Compound, Space group, System, Theory, Remark, Result, measured
lonsdaleite (carbon), -, -, GGA-PBE, -, volume 5.7 Å³ per atom, volume = 5.66 Å³/atom (diffraction)
FeMnNi, "Fmm2, #42", uniaxially strained by +1% along [100], GGA-PBE, -, magnetization M 0.00 μB/atom, -
Se, P3121, -, DFT-LDA, -, minimum optical phonon frequency ω_min at the Γ point (imaginary modes negative) 136.4 cm-1, -
ordered Cd0.5Zn0.5S, "P3m1, #156", uniaxially strained by -3.6% along [1-100], PET-OMat-S (machine-learned potential), -, volume 22.8 Å³ per atom, -
vanadium(III) oxide chloride (VOCl), "Pmmn, #59", +0.75% (001) biaxial strain, HSE06+D3(BJ), -, magnetization M 0.67 μB/atom, -
platinum diselenide (PtSe2), -, 2D sheet, r²SCAN, -, valence band maximum below the vacuum level 5.96 eV, -
Pt3Al4, C2/m, -, GGA-PBE, doubtful: it relaxed to a cell whose proportions differ from the given one's by over 8%, volume 17.8 Å³ per atom, -
barium monogermanide (BaGe), "Cmcm, #63", -, PBE+D3(BJ), -, calculated energy band gap 0.00 eV, -
MoSiC2, P3m1, P3m1 order with 12% unlike pairs, GGA-PBE, -, volume 11.6 Å³ per atom, -
AgVO3, Fd-3m, -, GGA-PBE, -, volume 12.4 Å³ per atom, AgVO3 (C2/c): volume = 14.08 Å³/atom (diffraction)
Y4CrCo2Ga16, "P4/mmm, #123", -, GGA-PBE, -, unit cell dimension a 6.066 Å; lattice parameter c 11.15 Å, -
Mg5S3Se2, R3m, -, PET-MAD-S 1.6 (machine-learned potential), -, volume 24.1 Å³ per atom, -
Ta2TiSi6, "C222, #21", -, GGA-PBEsol, -, volume 14.1 Å³ per atom, -
Hf3Zr2B4N, "R3m, #160", -, SevenNet-l3i5 (machine-learned potential), -, B_0 194 GPa, -
Li3Bi, P63/mmc, -, GGA-PBE, -, volume 21.1 Å³ per atom, -
nickel(II) carbonate (NiCO3), "R-3c, #167", -, GGA-PBEsol, doubtful, m_h* (harmonic average over directions) 3.061 m_e, -
CaF2, Pmc21, -, HSEsol, -, calculated minimum direct band gap 8.932 eV, CaF2 (Fm-3m): smallest direct gap = 12.1 eV (far-UV reflectance)
ordered In0.5GaAl0.5Se3, "R3, #146", "uniaxial [0001] strain of -3%, laterally clamped", GGA-PBEsol, -, mean NN distance 2.527 Å; shortest Ga–neighbor distance in the first coordination shell 2.523 Å; longest Ga bond length in the first coordination shell 2.645 Å, -
Hg2PbS2Se, "I-4m2, #119", -, GGA-PBE, -, CBM effective mass 0.30 m_e, -
PbSi2N4, "I-42d, #122", -, GFN1-xTB (tight binding), -, G_H 64.63 GPa; VRH Young's modulus 167.2 GPa; stiffness matrix element C11 201.0 GPa; stiffness matrix element C12 101.0 GPa; stiffness matrix element C13 104.2 GPa, -
CuH, P63mc, -1% biaxial strain in the (10-10) plane, GGA-PBEsol, without LO-TO splitting, highest-frequency Γ mode without LO–TO splitting 1203 cm-1, -
MgNi4S6, "R-3, #148", uniaxially strained by -1.5% along [0001], r²SCAN, -, unit cell dimension a 5.900 Å; lattice parameter c 15.95 Å; D_calc 4.677 g cm⁻³; mean NN distance 2.310 Å; shortest S–neighbor distance in the first coordination shell 2.288 Å; longest S bond length in the first coordination shell 2.474 Å, -
ordered Cd0.75Zn0.25Te0.5Se0.5, "Amm2, #38", uniaxially strained by -1.2% along [001], PET-OMAD-S+D3(BJ) (machine-learned potential), -, E_strain 0.358 meV/atom; σ_uniaxial (tensile > 0) -0.310 GPa, -
molybdenum ditelluride (MoTe2), -, 2D sheet, rSCAN, -, WF 4.70 eV, -